First-principles data

cubic carbon dioxide (CO2) in Pa-3, at 3 GPa / DFT-LDA / atomic volume: 11 Å^3/atom; vs expt.: CO2 (Pa-3) at ambient pressure: volume = 14.82 Å³/atom (150 K, diffraction)